Computed values

Calculations on the (0001) surface of NiSnO3 in R-3 (9.2 Å film) with r2SCAN yield a surface energy of 1.86 J/m2.
With r2SCAN, we obtain for a (001) slab of Cr₂As in P4/nmm (slab thickness = 6.2 Å) a net moment of 1.82 μB/atom.
With r2SCAN, we obtain for Mn-site Zn (site 2 of 2) in CrMn₃S₆ in R3̄ (1 in every 9 substituted) a substitution energy of 1.06 eV.
With MN12-L, we obtain for Mg-site Zn (4-fold site) in Mg₂Ge in P31m (1 in every 18 substituted) a density of states within about 0.4 eV of the Fermi level of 0.151 states/eV per atom.
With PBEsol, we obtain for O-site S (next to 3 Lu) in La₂LuScO₆ in P6̄m2 (1 in every 24 substituted) a substitution energy of 3.28 eV.
With PBEsol, we obtain for CuBC₄N₄ in P4̄3m an onset of strong absorption (10 per μm) of 3.361 eV, a reflectance at 589 nm of 11.87 %, a refractive index at 589 nm of 2.051, an extinction coefficient at 589 nm of 0.000, a refractive index at 193 nm of 2.051 and an extinction coefficient at 193 nm of 0.121.
Calculations on La₄SnSb₂ in I4̄2d with r²SCAN+D3(BJ) yield a density of states within about 0.4 eV of the Fermi level of 0.851 states/eV per atom.
Calculations on Cs₂AcBiTe₄ in P2/m with HSE06 yield a calculated band gap of 2.05 eV.
With HSE06, we obtain for a (101̄0) slab of In₂S in P31m (slab thickness = 11.4 Å) a calculated band gap of 0.28 eV.
With r²SCAN+D3(BJ), we obtain for Ag₂AlGaS₄ in I4̄ (remark: doubtful: it includes the strain energy of another functional's geometry) an energy of formation of -0.81 eV/atom.
Calculations on Mg-site Sn in MgYZn₄ in P6/mmm (1 in every 6 substituted) with vdW-DF (remark: doubtful: it includes the strain energy of another functional's geometry) yield a substitution energy of 0.54 eV.
With HISS, we obtain for a film, in (001) orientation, of YMnGe (~14 Å thick, indexed on the ordered crystal's axes, outermost Y replaced by La) a net moment of 1.22 μB/atom.
Calculations on the neutral Ga vacancy (3-fold site) in Sr₅Ga₉ in C2/m (Sr-rich limit, 42-atom supercell) with r2SCAN yield a defect formation energy of 1.10 eV.
Calculations on Cu substituting for Cd in CdInSbS in R3m (1 in 7) with r2SCAN (remark: doubtful) yield a substitution energy of 1.15 eV.
With r²SCAN+SOC, we obtain for the (11-20) surface of Ag6InAl in R-3 (11.5 Å film) a work function of 4.11 eV.
With PET-OMat-S (machine-learned potential), we obtain for LaY₆LuSi₈ in Cm a shear modulus (Hill average) of 57.89 GPa, a Young's modulus (Hill average) of 141.2 GPa, a highest zone-centre vibration of the computed cell of 349.5 cm⁻¹, an energy of mixing from LaY3Si4 and Y3LuSi4 in the Cm structure of -2.602 meV/atom, a Poisson's ratio (Hill average) of 0.219 and a longitudinal speed of sound in a polycrystal of 5.655 km/s.
With PET-OMAD-S+D3(BJ) (machine-learned potential), we obtain for In2Al2AsSb3 in P1 an energy of formation of -0.05 eV/atom.
With r²SCAN+rVV10, we obtain for tetragonal Fe₂B a density of states within about 0.4 eV of the Fermi level of 0.465 states/eV per atom, a spin polarisation near the Fermi level of -43.19 % and a largest spin moment on one atom of 2.479 μB. In experiments on it, the ordered moment is 1.9 μB (tetragonal CuAl2-type, for Fe).
Calculations on Sr₄NbSb₃O₁₄ in Cm with PBEsol yield an energy of formation of -2.37 eV/atom.
Calculations on Hf₂Ni₂GaBi in I4̄2d with PBEsol+DMFT yield a calculated band gap of 0.31 eV.
With PBEsol, we obtain for a neutral Y antisite on the Pt site in La₂YPt₂ in P4/mbm (calculated in a cell of 30 atoms) a density of states within about 0.4 eV of the Fermi level of 1.001 states/eV per atom.
Calculations on a (110) slab of CoTe₂ in C2/m (slab thickness = 10.0 Å) with r²SCAN+rVV10 yield a density of states within about 0.2 eV of the Fermi level of 0.543 states/eV per atom.
With LDA, we obtain for a (100) slab of In₃Ga₂AsSb₄ in Imm2 (slab thickness = 8.9 Å) an electron affinity of 4.30 eV.
With r2SCAN, we obtain for TiNi₃Zn₂ in P3̄m1 a lattice constant a of 4.090 Å and a lattice constant c of 9.983 Å.
With r2SCAN, we obtain for a neutral S interstitial in Zr3AlS in Cmcm (30-atom cell, from the pure elements) a defect formation energy of -0.88 eV.
With HISS, we obtain for ordered Mg₀.₄Cd₀.₆Te in I4̄m2 a calculated band gap of 2.47 eV. In the lab, Mg0.4Cd0.6Te (alloy, F-43m) shows a band gap of 2.35 eV (film, 5 K).
With HSE06, we obtain for Pb-site Sb in YCuPbS₃ in Pnma (1 in every 8 substituted) (remark: doubtful: the cells may differ in a second way, such as a distortion that only some of them made, so their differences needn't come from the stated change) a lattice constant c of 13.12 Å, a mean distance from the doped site to its 7 nearest neighbours of 3.094 Å and a change in volume per atom of 0.861 %.
Calculations on a (100) slab of Ba₂HgSb₂ in Cmc2₁ (slab thickness = 4.9 Å) with PBEsol yield an electron affinity of 1.63 eV.
With rVV10, we obtain for WMo₂ReSe₈ in Pm a volume of 21.2 Å³/atom.
Calculations on Bi substituting for As (6-fold site) in Zn4As2Se in Cmcm (1 in 8) with HSE06 (remark: doubtful: it includes the strain energy of another functional's geometry) yield a substitution energy of 1.07 eV.
Calculations on a (110) slab of Fe₄Co₃PtNi₂ in P4mm (slab thickness = 8.0 Å) with HSE06 yield a calculated band gap of 0.00 eV.
Calculations on CoFe₃Ni₈ in Fmmm with r2SCAN yield a lattice constant a of 4.951 Å, a lattice constant b of 7.074 Å, a lattice constant c of 14.89 Å, a density of 8.867 g/cm³, a mean distance to the nearest neighbour of 2.476 Å and a mean distance from Co to its 12 nearest neighbours of 2.487 Å.